{"compound": "LiHf2N3", "space_group": "#12", "system": "(131) slab", "method": "r2SCAN meta-GGA", "surface energy σ [J/m^2]": 1.3}
{"compound": "Co2Ge3", "space_group": "#164", "system": "(0001) slab", "method": "r2SCAN meta-GGA", "surface energy σ [J/m^2]": 0.8}
{"compound": "NaTaO3", "space_group": "#167", "method": "r²SCAN+U", "ΔHf [eV atom⁻¹]": -3.0, "experimental value": "NaTaO3 (orthorhombic perovskite, Pnma): formation enthalpy -1378 kJ/mol (powder, 298 K, oxide melt solution calorimetry with thermochemical cycle)"}
{"compound": "LiCuZnSiS4", "space_group": "#7", "method": "HSE06 hybrid DFT", "theoretical minimum direct band gap [eV]": 3.67}
{"compound": "Ge", "space_group": "P2/m", "method": "r²SCAN+rVV10", "shear modulus μ [GPa]": 43, "E-modulus [GPa]": 107, "experimental value": "Ge (Fd-3m): shear modulus 56.4 GPa (treated as isotropic solid), Young's modulus 131.6 GPa (isotropic aggregate from single-crystal data)"}
{"compound": "Li2MgHf2N4", "space_group": "#166", "method": "r²SCANh", "theoretical bandgap energy [eV]": 2.6}
{"compound": "Li4Be3V3O12Cl", "space_group": "#218", "method": "r²SCAN+U", "static dielectric constant κ": 6}
{"compound": "K2W7S16", "space_group": "#7", "method": "r²SCAN+rVV10", "crystallographic density Dx [g cm⁻³]": 4.97, "E_hull (compound itself excluded from the hull) [meV per atom]": 62, "atomization energy per atom [eV atom⁻¹]": 5.31}
{"compound": "LaTiClF6", "space_group": "#62", "method": "r2SCAN meta-GGA", "incompressibility [GPa]": 68}
{"compound": "K6Pt2Au(HSO3)(SO3)3Cl4", "space_group": "#1", "method": "r2SCAN meta-GGA", "ΔHf [eV atom⁻¹]": -1.5}
{"compound": "RhIn2", "space_group": "#123", "system": "(100) slab", "method": "RPBE", "RPBE adsorption energy of CO [eV]": -0.95}
{"compound": "BeAl2GeAs4", "space_group": "#121", "method": "r2SCAN meta-GGA", "ε∞ (r2SCAN)": 9.77}
{"compound": "BiHf23O48", "space_group": "#22", "method": "r2SCAN meta-GGA", "ΔHf [eV atom⁻¹]": -3.6}
{"compound": "ZrTa4S", "space_group": "P4/nmm", "method": "r2SCAN meta-GGA", "crystallographic density Dx [g cm⁻³]": 12.79, "E_hull (compound itself excluded from the hull) [meV per atom]": 90, "atomization energy per atom [eV atom⁻¹]": 7.28, "total density of states (TDOS) at EF [per eV per atom]": 0.81}
{"compound": "TiFe14Co26Ni4Cu2Ga16Ge", "space_group": "#6", "system": "(001) slab", "method": "r2SCAN meta-GGA", "r2SCAN molecular adsorption energy of NH3 [eV]": -1.19}
{"compound": "orthorhombic CaHfO3", "method": "r²SCAN+rVV10", "theoretical bandgap energy [eV]": 5.0}